calcium scandium silicate garnet by r2SCAN => atomic volume 11.5 Å^3/atom [experiment: volume 11.40 Å³/atom (diffraction)]
Ni2Cu7Be8Sn (P4/nmm) by r2SCAN (remark: the magnetic order is undecided) => magnetization M 0.00 μ_B/atom
MgIn2SnN4 (I-4, No. 82), (102) slab by r2SCAN+rVV10 => surface formation energy 1.88 J/m2
CsK5B12O20Br2 (Pm) by r2SCAN => hole self-trapping energy 0.41 eV, position of the hole polaron level relative to the valence band edge 1.31 eV
RbOs(PO4)2 (C2/m) by r2SCAN => atomic volume 14.8 Å^3/atom
Sr8Ru15P16 (P-4m2, No. 115) by r2SCAN => shear modulus 49 GPa, Young's modulus (Y) 124 GPa
niobium diarsenide (C2/m, No. 12), (20-1) slab by r2SCAN => surface formation energy 1.10 J/m2
Nb3Au (P4/nmm, No. 129) by r2SCAN => shear modulus 36 GPa, Young's modulus (Y) 101 GPa
AgMo2O7 (P-1, No. 2) by r2SCAN+U => calculated density 4.43 g/cm³, energy above the convex hull of competing phases 50 meV per atom
YHfRu2 (Fm-3m, No. 225) by r2SCAN => shear modulus 75 GPa, Young's modulus (Y) 194 GPa
TlGa2(BO3)3 (C2/c) by r2SCAN+rVV10, averaged at 300 K => average effective mass of holes 3.47 m0
NiHf3S6 (P31m, No. 157) by r2SCAN => bulk modulus K 64 GPa
Ta48AuGe15 (P1, No. 1) by r2SCAN => shear modulus 80 GPa, Young's modulus (Y) 214 GPa
W3TeS5 (R3m, No. 160), elements: metals by r2SCAN => minimum site-exchange energy of two unlike atoms 7.51 eV
cupric chromate (Pnma, No. 62), (011) slab by r2SCAN+U+rVV10 => surface formation energy 0.60 J/m2
Pt11Te13 (P3m1) by r2SCAN+rVV10 => calculated density 11.35 g/cm³, energy above the convex hull of competing phases 25 meV per atom, cohesion energy 4.53 eV atom⁻¹, total density of states (TDOS) at E_F 0.37 per eV per atom
Sc2Cu2Ag (I4/mmm, No. 139) by r2SCAN => formation energy from the elements -0.23 eV atom⁻¹
CeGeAsO6 (P312, No. 149) by HSE06 => computed energy gap 3.78 eV
MDH (Fd-3m, No. 227) by r2SCAN => bulk modulus K 52 GPa [experiment: Mg(OH)2 (brucite, P-3m1): bulk modulus 40 GPa (298 K)]
B2AsP (Pmc2_1, No. 26), (010) slab by r2SCAN+rVV10 => valence band maximum below the vacuum level 4.85 eV
LuCuSe2 (P2/m, No. 10) by r2SCAN => hydrogenic donor binding energy 25.2 meV, donor Bohr radius 18.5 Å, static dielectric constant for point-charge screening 15.4
Sr3PbTeSe3 (Pm-3m, No. 221) by r2SCAN+rVV10 => magnetization M 0.00 μ_B/atom
LaZr35 (P-6m2) by PBEsol => bulk modulus K 95 GPa
Cu8HgCd15In7BS32 (P1, No. 1) by r2SCANh => formation energy from the elements -0.70 eV atom⁻¹